First-principles data

HfSnTe3 (Pnma) / r2SCAN+rVV10 / energy of formation: -0.68 eV/atom
Sc4Rh (I4/m) / r2SCAN+rVV10 / volume: 21.4 Å³/atom
LaGeSe3 (P2_1/c) / AMSET without the carriers' screening of phonons (r2SCAN's bands fitted to HSE06's, with spin-orbit coupling) / share of polar phonons in the pure crystal's scattering of holes at 900 K: 99 % / ratio of the best axis's peak power factor with holes at 900 K by AMSET to the worst axis's at that doping: 3.1 / peak power factor with holes at 900 K by AMSET along the best axis: 5.2 μW/(cm K²) / conductivity with 10¹⁹ holes per cm³ at 900 K by AMSET: 3 S/cm / mobility with 10¹⁹ holes per cm³ at 900 K by AMSET: 2 cm²/(V s)
barium digermanate (Cmce) / HSE / calculated band gap: 3.97 eV
Ag8GeS6 (Pna21), (100) surface / r²SCAN / ionization energy: 5.54 eV
MgCdSe2 (Pna2_1) / r²SCAN / energy of formation: -1.12 eV/atom
BaLa2ZnO5 (I4/mcm) / G0W0 with spin-orbit coupling / calculated band gap: 5.33 eV; vs measured: optical gap 4.7 eV (roughly, from a Tauc plot for an indirect gap, at an unstated temperature, by diffuse reflectance, on a powder)
ZnAlSbTe (Pmn2_1) / r²SCAN / net moment: 0.00 μB/atom
anti-Ruddlesden–Popper Ca4Bi2O, gap: G0W0, wavelength: 365, period: 100, width: 30, height: 150 / r2SCAN+rVV10 with the gap of G₀W₀@r2SCAN, with independent particles / film's refractive index n at 365 nm: 3.63 / film's extinction coefficient k at 365 nm: 1.09
HfTi3N4 (Pm-3m) / derived from Eliashberg theory (on r2SCAN's linear response, with PBEsol's spin-orbit correction) / depairing current density without defects: 217 MA/cm²
Al2Te2Se (Imm2) / Boltzmann equation in r2SCAN+rVV10 / share of the lattice thermal conductivity that is tunnelling between modes at 300 K by the Boltzmann equation in r2SCAN: 0.81 % / ratio of the best direction's lattice thermal conductivity to the worst's at 300 K by the Boltzmann equation in r2SCAN: 2.13 / lattice thermal conductivity in its worst direction at 300 K by the Boltzmann equation in r2SCAN: 4.54 W/(m K) / mean width of the phonons, as a share of their frequency, at 300 K by the Boltzmann equation in r2SCAN: 0.81 % / mean lattice thermal conductivity at 300 K by the Boltzmann equation in r2SCAN: 6.78 W/(m K)
ThTa2O7 (C2/m), gap: G0W0, wavelength: 589, thickness: 500 / r²SCAN / calculated Kane energy of the transition across the least direct gap: 0.02 eV
LiZrIn6 (P4/mmm) / Meep, on r2SCAN / wire-grid extinction ratio at 193 nm: 5.0 dB / wire-grid transmittance at 193 nm: 27 %
Na2Se2O7 (P-1) / Slack's formula on r2SCAN's elastic constants / lattice thermal conductivity at 300 K by Slack's formula: 0.9 W/(m K)
Zr8ON2 (C2/m) / r²SCAN / density: 6.66 g/cm³ / energy above competing phases: 10 meV/atom / cohesive energy: 6.57 eV/atom / states at Fermi level: 0.58 per eV per atom
Ag2CdGeTe4 (I-4) / r2SCAN+rVV10 / lattice thermal conductivity along a at 300 K by the Boltzmann equation in r2SCAN: 0.85 W/(m K) / lattice thermal conductivity along b at 300 K by the Boltzmann equation in r2SCAN: 0.85 W/(m K) / lattice thermal conductivity along c at 300 K by the Boltzmann equation in r2SCAN: 0.80 W/(m K) / free path beyond which half of the heat is carried at 300 K by the Boltzmann equation in r2SCAN: 29.6 nm / mean lattice thermal conductivity with one isotope of each element at 300 K by the Boltzmann equation in r2SCAN: 0.84 W/(m K) / share of the heat-carrying phonons' scattering that is by four-phonon collisions in r2SCAN with dispersion forces at 300 K: 28.1 %